CsPrS2 (P63/mmc): calculated and measured properties

### Lattice constant c
| source | value | notes |
|---|---|---|
| experiment | 16.02 Å | - |
| DFT (PBEsol) | 15.81 Å | calculated |

### Lattice constant a
| source | value | notes |
|---|---|---|
| experiment | 4.237 Å | - |
| DFT (PBEsol) | 4.178 Å | calculated |